Simulation summary

DFT (r2SCAN) predicts that tin(IV) fluoride (I4₁md) has a cell volume per atom of 13.4 Å³ per atom. Experiment gives SnF4 (I4/mmm) a volume of 13.01 Å³/atom (diffraction).